1. Mn2RhAuSb2 [No. 115]: PBEsol average volume per atom 19.6 A^3/atom
2. ilmenite-type NiTiO3, +1% [0001] uniaxial strain: PBEsol+DMFT largest paramagnetic-state d-shell local moment at long times 1.858 Bohr magnetons, max. instantaneous d moment 1.900 Bohr magnetons
3. Hf2ZrSnO8 [No. 111]: mBEEF median photon energy of the optical transitions 8.998 eV
4. TaNbRuCo3 [No. 160]: LDA density of electronic states g(E) within roughly 0.2 eV on either side of the Fermi level 1.472 states/eV per atom, largest atomic spin magnetic moment 0.002 Bohr magnetons
5. Mn3Se4 [Fd-3m]: PBEsol+DMFT (remark: not the ground state) largest paramagnetic-state d-shell local moment at long times 4.244 Bohr magnetons, max. instantaneous d moment 4.322 Bohr magnetons
6. La2RhPt3Si4 [P-4m2]: PBEsol average volume per atom 17.7 A^3/atom
7. YbGa2P2 [No. 164]: PBEsol lowest optical phonon frequency at Γ (imaginary shown as negative) 93.86 cm-1
8. PtN2 [Pa-3], +0.8% biaxial strain in the (001) plane: r2SCAN (remark: doubtful) hole effective mass m_h* harmonically averaged over directions 0.247 m_0
9. CO2 [Fm-3m]: r2SCAN+rVV10 average volume per atom 7.3 A^3/atom [experiment: CO2 (Pa-3): volume 14.82 Å³/atom (150 K, diffraction)]
10. Fe3Pt4Ga [No. 47]: PBEsol (remark: without LO-TO splitting) highest Γ-point phonon frequency 244 cm-1
11. Sn4SeS5Te2 [P1]: HSE06+D3(BJ) calculated energy gap 0.43 eV
12. TaNb2N3 [No. 71], at a pressure of 1.5 GPa: PBEsol average volume per atom 10.5 A^3/atom
13. Ti3Co2RuSi3 [No. 38]: PBEsol average volume per atom 13.0 A^3/atom
14. Ce2CuRuSi2 [No. 115], under biaxial strain of -0.75% in the (001) plane: PBEsol unit cell dimension a 4.026 Å, cell parameter along the c axis 6.786 Å, calculated density 7.563 g cm⁻³, ⟨d_NN⟩ 2.622 Å, minimum first-shell coordination distance d_min of Si 2.431 Å, d_max from Si to its first coordination shell 2.431 Å
15. Au3Cu [No. 194]: WC average volume per atom 16.0 A^3/atom [experiment: Au3Cu (Pm-3m): volume 15.58 Å³/atom (diffraction)]
16. Mn4N [No. 221], under biaxial strain of -1.5% in the (110) plane: LDA average volume per atom 9.5 A^3/atom [experiment: unstrained Mn4N (Pm-3m): volume 11.57 Å³/atom (diffraction)]